Calculations on monoclinic AuAsO2 [P21/m] ((001) in-plane biaxial strain of +1.6%) with r2SCAN (remark: doubtful: this method may have relaxed the cell to another structure than the given one; without LO-TO splitting) yield a highest phonon wavenumber at q = 0 (without LO–TO splitting) of 726 cm⁻¹.
With HSE12s, we obtain for Fe3Al [Fm-3m] (-1% biaxial strain in the (001) plane) (remark: doubtful: the cells may be in different spin or electronic states, so their differences needn't come from the stated change; without LO-TO splitting) a highest phonon wavenumber at q = 0 (without LO–TO splitting) of 351 cm⁻¹.
With PET-OMAD-S (machine-learned potential), we obtain for TaIr2In [I4/mmm] (remark: without LO-TO splitting) a highest phonon wavenumber at q = 0 (without LO–TO splitting) of 198 cm⁻¹.
Calculations on orthorhombic SiS2 [Pna21] ((001) in-plane biaxial strain of -0.75%) with r2SCAN (remark: without LO-TO splitting) yield a highest phonon wavenumber at q = 0 (without LO–TO splitting) of 574 cm⁻¹. In experiments on unstrained SiS2 (bulk chain structure of edge-sharing tetrahedra, Ibam), the highest zone-centre phonon is 630 cm⁻¹ (Raman).
Calculations on monoclinic InAl3P2Sb2 [C2] with PBEsol (remark: without LO-TO splitting) yield a highest phonon wavenumber at q = 0 (without LO–TO splitting) of 421 cm⁻¹.
With PBEsol, we obtain for cubic lanthanum aluminum fluoride (LaAlF6) [Fm-3m] (remark: without LO-TO splitting) a highest phonon wavenumber at q = 0 (without LO–TO splitting) of 625 cm⁻¹.
Calculations on tetragonal Zr4CN [I-4m2] with PBEsol (remark: without LO-TO splitting) yield a highest phonon wavenumber at q = 0 (without LO–TO splitting) of 568 cm⁻¹.
Calculations on trigonal Mg2Zn2S3Te [P3m1] with PET-MAD-S 1.6 (machine-learned potential) (remark: without LO-TO splitting) yield a highest phonon wavenumber at q = 0 (without LO–TO splitting) of 401 cm⁻¹.
With HSE06+D3(BJ), we obtain for monoclinic SO3 [P21/c] (remark: without LO-TO splitting) a highest phonon wavenumber at q = 0 (without LO–TO splitting) of 1563 cm⁻¹.
With PBEsol, we obtain for triclinic Zn4Sn3GeN8 [P1] (at 15 gigapascals) (remark: without LO-TO splitting) a highest phonon wavenumber at q = 0 (without LO–TO splitting) of 759 cm⁻¹.
With rVV10, we obtain for trigonal BiTeF [P3m1] (remark: without LO-TO splitting) a highest phonon wavenumber at q = 0 (without LO–TO splitting) of 165 cm⁻¹.
Calculations on orthorhombic indium selenide (In2Se) [Cmcm] with r2SCAN (remark: without LO-TO splitting) yield a highest phonon wavenumber at q = 0 (without LO–TO splitting) of 132 cm⁻¹.
With HSE06+D3, we obtain for rhombohedral Ca2AsPS6 [R3] ((0001) in-plane biaxial strain of +0.5%) (remark: without LO-TO splitting) a highest phonon wavenumber at q = 0 (without LO–TO splitting) of 584 cm⁻¹.
Calculations on Mn2As [P4/nmm] (on the lattice of Mn2Sb) with r2SCAN (remark: doubtful; without LO-TO splitting) yield a highest phonon wavenumber at q = 0 (without LO–TO splitting) of 196 cm⁻¹.
With PET-MAD-S 1.6 (machine-learned potential), we obtain for Ga3Al3Sb5As [P3m1] (remark: without LO-TO splitting) a highest phonon wavenumber at q = 0 (without LO–TO splitting) of 338 cm⁻¹.
With SevenNet-0 (machine-learned potential), we obtain for hexagonal RbBrF2 [P63/mmc] ((0001) in-plane biaxial strain of -2%) (remark: without LO-TO splitting) a highest phonon wavenumber at q = 0 (without LO–TO splitting) of 434 cm⁻¹.
With PBEsol, we obtain for monoclinic Li2ZnGeS2Se2 [C2] (remark: without LO-TO splitting) a highest phonon wavenumber at q = 0 (without LO–TO splitting) of 402 cm⁻¹.
With PBEsol, we obtain for tetragonal Pd-Ni-Al compound PdNi2Al [P4/mmm] (at 7.5 gigapascals) (remark: without LO-TO splitting) a highest phonon wavenumber at q = 0 (without LO–TO splitting) of 334 cm⁻¹.
With PBEsol, we obtain for monoclinic Mg3Zn3S2Te3Se [Cm] (remark: without LO-TO splitting) a highest phonon wavenumber at q = 0 (without LO–TO splitting) of 327 cm⁻¹.
With r²SCAN+D3(BJ), we obtain for YAlO3 perovskite (uniaxial [100] strain of +1.2%) (remark: without LO-TO splitting) a highest phonon wavenumber at q = 0 (without LO–TO splitting) of 740 cm⁻¹.
With SevenNet-0 (machine-learned potential), we obtain for cubic titanium ruthenium boride (Ti2Ru6B) [Fm-3m] (remark: without LO-TO splitting) a highest phonon wavenumber at q = 0 (without LO–TO splitting) of 525 cm⁻¹.
With HSE06, we obtain for orthorhombic lanthanum gold selenide (LaAuSe2) [Pnnm] ((010) in-plane biaxial strain of -4.5%, no out-of-plane cell relaxation) (remark: without LO-TO splitting) a highest phonon wavenumber at q = 0 (without LO–TO splitting) of 232 cm⁻¹.
Calculations on Ta2V3Mn [R-3m] with MACE-MPA-0 (machine-learned potential) (remark: without LO-TO splitting) yield a highest phonon wavenumber at q = 0 (without LO–TO splitting) of 252 cm⁻¹.
With PET-OMat-S (machine-learned potential), we obtain for tetragonal nickel silver silicide (NiAg2Si) [I-4m2] (remark: without LO-TO splitting) a highest phonon wavenumber at q = 0 (without LO–TO splitting) of 204 cm⁻¹.
Calculations on Li2HgBr4 [I-42m] (at 1.5 GPa) with r²SCAN+D4 (remark: without LO-TO splitting) yield a highest phonon wavenumber at q = 0 (without LO–TO splitting) of 358 cm⁻¹.
With GFN1-xTB (tight binding), we obtain for c-BN (+1.5% shear deformation between [110] and [001]) (remark: without LO-TO splitting) a highest phonon wavenumber at q = 0 (without LO–TO splitting) of 1024 cm⁻¹. As measured, unstrained BN (zinc blende (cubic), F-43m) has a highest zone-centre phonon of 1056 cm⁻¹ (Raman scattering).
Calculations on Ga3AlN3As [P3m1] with HSE06 (remark: without LO-TO splitting) yield a highest phonon wavenumber at q = 0 (without LO–TO splitting) of 740 cm⁻¹.
Calculations on tetragonal lead cadmium tin telluride (Pb2CdSnTe4) [P4mm] ((110) in-plane biaxial strain of -2.4%) with PBEsol (remark: without LO-TO splitting) yield a highest phonon wavenumber at q = 0 (without LO–TO splitting) of 135 cm⁻¹.
With rVV10, we obtain for WTe3Se8 [R-3m] (at 2 GPa) (remark: without LO-TO splitting) a highest phonon wavenumber at q = 0 (without LO–TO splitting) of 201 cm⁻¹.
Calculations on rhombohedral Sc2CF2 [R-3m] with r²SCAN+D3(BJ) (remark: without LO-TO splitting) yield a highest phonon wavenumber at q = 0 (without LO–TO splitting) of 686 cm⁻¹.
Calculations on Au2Al2SSe3 [C2] with PBEsol (remark: without LO-TO splitting) yield a highest phonon wavenumber at q = 0 (without LO–TO splitting) of 379 cm⁻¹.
With PBEsol, we obtain for tetragonal LiGa3As2Te2 [P-4m2] (remark: without LO-TO splitting) a highest phonon wavenumber at q = 0 (without LO–TO splitting) of 372 cm⁻¹.